Computed values

TaHf2NbC4 [Pmmm] | DFT (PBEsol) | density: 11.46 g/cc | mean nearest-neighbour distance: 2.212 Å | lattice parameter a: 3.234 Å | cell parameter along the b axis: 4.974 Å | c-axis length: 6.113 Å | C-site bond length averaged over the 12 nearest neighbours: 2.704 Å
HfW2TiSi4 [Pm] | PET-OMat-S (machine-learned potential) | mean atomic volume: 15.1 Å^3/atom
Mn2CoPt [P4/mmm] | SevenNet-l3i5 (machine-learned potential) | formation energy: -0.22 eV atom⁻¹
ZrTiO4 [P2_1/m] | HSE06 hybrid DFT | calculated minimum direct band gap: 4.506 eV; vs measured: ZrTiO4 (alloy, Pbcn): band gap 3.65 eV (diffuse reflectance at room temperature)